Simulation summary

We ran r2SCAN on the (101) surface of Hf3FeRh2 [P4/mmm] (11.9 Å film) and found that its near-Fermi-level density of states (DOS, window half-width ≈ 0.2 eV) is 0.619 states/eV per atom, its spin polarization P close to the Fermi level is 8.31 % and its highest spin magnetic moment among all atomic sites is 1.562 Bohr magnetons.

When the C2CaRu2(100) surface [I4/mmm] (d_slab = 7.5 Å) is calculated with HISS+SOC, the near-Fermi-level density of states (DOS, window half-width ≈ 0.2 eV) is 0.174 states/eV per atom.

We ran PBEsol on the GaHfNi(10-10) surface [P-62m] (d_slab = 17.6 Å) and found that its near-Fermi-level density of states (DOS, window half-width ≈ 0.2 eV) is 0.498 states/eV per atom.

We ran r²SCAN+SOC on the PtRu6(10-11) surface [R-3m] (d_slab = 9.3 Å) and found that its near-Fermi-level density of states (DOS, window half-width ≈ 0.2 eV) is 1.326 states/eV per atom.

When a (100) thin film of Fe4Ge2Lu (ca. 10 Å thick) is calculated with PBEsol, the near-Fermi-level density of states (DOS, window half-width ≈ 0.2 eV) is 0.746 states/eV per atom, the spin polarization P close to the Fermi level is -9.36 % and the highest spin magnetic moment among all atomic sites is 2.138 Bohr magnetons.

When the Au2GaZr(110) surface [Fm-3m] (d_slab = 9.3 Å) is calculated with r²SCAN+rVV10+SOC, the near-Fermi-level density of states (DOS, window half-width ≈ 0.2 eV) is 0.644 states/eV per atom.

We ran HSE06 on the Al2GaHf3PdRh2(010) surface [Amm2] (d_slab = 12.4 Å) and found that its near-Fermi-level density of states (DOS, window half-width ≈ 0.2 eV) is 0.441 states/eV per atom.

We ran v2-sregTM on a (110) film of Fe5CoNi4 (about 8 Å thick ({310} on the underlying tetragonal axes)) and found that its near-Fermi-level density of states (DOS, window half-width ≈ 0.2 eV) is 0.832 states/eV per atom, its spin polarization P close to the Fermi level is -59.30 % and its highest spin magnetic moment among all atomic sites is 2.999 Bohr magnetons.

When the CN4Sc5(001) surface [I4/m] (d_slab = 6.7 Å) is calculated with r2SCAN, the near-Fermi-level density of states (DOS, window half-width ≈ 0.2 eV) is 0.391 states/eV per atom.

We ran r2SCAN on the AlCaSi(100) surface [I4_1md] (d_slab = 12.6 Å) and found that its near-Fermi-level density of states (DOS, window half-width ≈ 0.2 eV) is 0.368 states/eV per atom.

When Ag5Cu4 [P31m] is calculated with r²SCAN+D3(BJ), the near-Fermi-level density of states (DOS, window half-width ≈ 0.2 eV) is 0.234 states/eV per atom.

We ran r2SCAN on the (010) surface of Sc2Ni2Si [C2/c] (5.0 Å film) and found that its near-Fermi-level density of states (DOS, window half-width ≈ 0.2 eV) is 0.718 states/eV per atom.

We ran PBEsol on a (101) thin film of Pd4Si (≈9 Å thick, Pd → Au substitution at the outermost Pd sites) and found that its near-Fermi-level density of states (DOS, window half-width ≈ 0.2 eV) is 0.385 states/eV per atom.

We ran rev-vdW-DF2 on the AuZr8(101) surface [I4/mmm] (d_slab = 11.6 Å) and found that its near-Fermi-level density of states (DOS, window half-width ≈ 0.2 eV) is 1.401 states/eV per atom.

When the AlMg2Pt(11-20) surface [P6_3/mmc] (d_slab = 10.9 Å) is calculated with HSE06, the near-Fermi-level density of states (DOS, window half-width ≈ 0.2 eV) is 0.345 states/eV per atom.

We ran HSE03 on the MnTa2(001) surface [I4/mmm] (d_slab = 14.5 Å) and found that its near-Fermi-level density of states (DOS, window half-width ≈ 0.2 eV) is 0.545 states/eV per atom.

We ran PBEsol on the (110) surface of PdAgZnIn [F-43m] (9.0 Å film) and found that its near-Fermi-level density of states (DOS, window half-width ≈ 0.2 eV) is 0.345 states/eV per atom.

When TaCo2Al [Fm-3m] is calculated with PBEsol, the near-Fermi-level density of states (DOS, window half-width ≈ 0.2 eV) is 0.435 states/eV per atom, the mean Fermi velocity ⟨v_F⟩ is 2.928 10⁵ m/s, the spin polarization P close to the Fermi level is 17.19 % and the highest spin magnetic moment among all atomic sites is 0.994 Bohr magnetons. As measured, it has an ordered moment of 0.75 μB (for Co).

When the BaPdZn2(001) surface [Cmcm] (d_slab = 11.3 Å) is calculated with r2SCAN, the near-Fermi-level density of states (DOS, window half-width ≈ 0.2 eV) is 0.462 states/eV per atom.

When the BaGaPt(001) surface [P2_13] (d_slab = 10.2 Å) is calculated with PBEsol, the near-Fermi-level density of states (DOS, window half-width ≈ 0.2 eV) is 0.499 states/eV per atom.

We ran r2SCAN on the Al2In3Ti3(10-10) surface [P-62m] (d_slab = 19.2 Å) and found that its near-Fermi-level density of states (DOS, window half-width ≈ 0.2 eV) is 0.632 states/eV per atom.

When Ga2MnRh3 [P-3m1] is calculated with r2SCAN, the near-Fermi-level density of states (DOS, window half-width ≈ 0.2 eV) is 0.222 states/eV per atom, the spin polarization P close to the Fermi level is 13.43 % and the highest spin magnetic moment among all atomic sites is 3.912 Bohr magnetons.

When the (10-10) surface of UHg2 [P6/mmm] (8.8 Å film) is calculated with LDA, the near-Fermi-level density of states (DOS, window half-width ≈ 0.2 eV) is 2.360 states/eV per atom, the spin polarization P close to the Fermi level is 51.92 % and the highest spin magnetic moment among all atomic sites is 2.500 Bohr magnetons.

We ran HSE06 on the Ir3Zn2(10-11) surface [R-3m] (d_slab = 4.7 Å) and found that its near-Fermi-level density of states (DOS, window half-width ≈ 0.2 eV) is 0.625 states/eV per atom.

We ran r2SCAN on the Ag7Pd2(10-10) surface [P-31m] (d_slab = 4.3 Å) (remark: doubtful) and found that its near-Fermi-level density of states (DOS, window half-width ≈ 0.2 eV) is 0.264 states/eV per atom.

We ran r2SCAN on the (10-10) surface of La2Pd4InAl [P-3m1] (7.8 Å film) (remark: doubtful) and found that its near-Fermi-level density of states (DOS, window half-width ≈ 0.2 eV) is 0.564 states/eV per atom.

When a (100) thin film of GaScY (thickness t ≈ 8 Å (ordered-cell indices)) is calculated with SG4, the near-Fermi-level density of states (DOS, window half-width ≈ 0.2 eV) is 1.046 states/eV per atom.

We ran r2SCAN on a (001) thin film of LaSn (ca. 13 Å thick) and found that its near-Fermi-level density of states (DOS, window half-width ≈ 0.2 eV) is 0.712 states/eV per atom.

We ran LDA on the indium monobismuthide(010) surface [Pmmn] (d_slab = 14.1 Å) (remark: doubtful) and found that its near-Fermi-level density of states (DOS, window half-width ≈ 0.2 eV) is 0.540 states/eV per atom.

When the (111) surface of Ti6In2N [Fm-3m] (4.8 Å film) is calculated with r2SCAN, the near-Fermi-level density of states (DOS, window half-width ≈ 0.2 eV) is 1.815 states/eV per atom.

We ran WC on a (0001) film of Rh2In3 (about 11 Å thick, with Cd for the outermost In) and found that its near-Fermi-level density of states (DOS, window half-width ≈ 0.2 eV) is 0.584 states/eV per atom.

We ran r2SCAN on AsB4NP2 [Cm] and found that its near-Fermi-level density of states (DOS, window half-width ≈ 0.2 eV) is 0.049 states/eV per atom.